Computed values

[HSE] Ca4TiN4 [P-1]: calculated direct gap Eg^dir = 2.66 eV
[HSEsol] cadmium beryllium selenide (Cd4BeSe5) [I-4]: calculated direct gap Eg^dir = 1.90 eV, calculated E_gap with SO coupling = 1.76 eV, calculated density = 5.63 g/cc, energy relative to competing phases = 19 meV per atom
[HSE] Th2N2Te [I4/mmm]: calculated direct gap Eg^dir = 2.34 eV
[HSE] MgAgAs-type LuNiSb: calculated direct gap Eg^dir = 1.48 eV, calculated E_gap with SO coupling = 0.31 eV
[HSE] thallium copper tin sulfide (Tl2Cu2SnS4) [Ibam]: calculated direct gap Eg^dir = 1.55 eV, calculated E_gap with SO coupling = 0.90 eV [observed: band gap 1.4 eV (powder)]
[r²SCAN] magnesium cadmium zinc sulfide (Mg2CdZn2S5) [I-4m2]: calculated direct gap Eg^dir = 2.82 eV
[HSE] Bi2O2S [Pnnm]: calculated direct gap Eg^dir = 2.10 eV, calculated density = 8.95 g/cc, energy relative to competing phases = 0 meV per atom
[HSE] GaNbO4 [C2/m]: calculated direct gap Eg^dir = 5.53 eV, calculated density = 5.07 g/cc, energy relative to competing phases = -14 meV per atom